DFT results

| Crystal | Space group | Theory | Atomic volume [A^3/atom] | lab value |
|---|---|---|---|---|
| GaPd6Sc5 | Immm | r2SCAN meta-GGA | 17.3 | - |
| Zn2Cd2CsAs3 | P4mm | r²SCAN+rVV10 | 25.0 | - |
| Ga2CuPd4Cr | P4/mmm | r2SCAN meta-GGA | 14.2 | - |
| Ag6IF12 | R-3 | r2SCAN meta-GGA | 16.0 | - |
| C5H4N2O4Zn | P21/c | r²SCAN+rVV10 | 9.8 | volume = 10.23 Å³/atom (298 K, diffraction) |
| IrCrHf2 | Fm-3m | r2SCAN meta-GGA | 16.9 | - |
| PrEuCuS3 | Pnma | r2SCAN meta-GGA | 21.5 | - |
| AcRh2O6 | P-31m | r2SCAN meta-GGA | 13.9 | - |
| C6H22N2O6P2 | P21/c | r²SCAN+rVV10 | 8.0 | volume = 8.55 Å³/atom (183 K, diffraction) |
| RuCsP4O12 | P21 | r2SCAN meta-GGA | 14.4 | - |
| Cu6CaSb2 | P4/mmm | r2SCAN meta-GGA | 17.4 | - |
| Ta5Mo4 | I4/mmm | r2SCAN meta-GGA | 16.8 | - |
| CoCl2·6H2O | C2/m | r²SCAN+U+rVV10 | 9.2 | - |
| Cd3O2F2 | P21/c | r2SCAN meta-GGA | 15.4 | - |
| Na5V3F14 | Cccm | r²SCAN+U | 12.5 | - |
| V2HfF8 | C2/m | r²SCAN+U | 13.2 | - |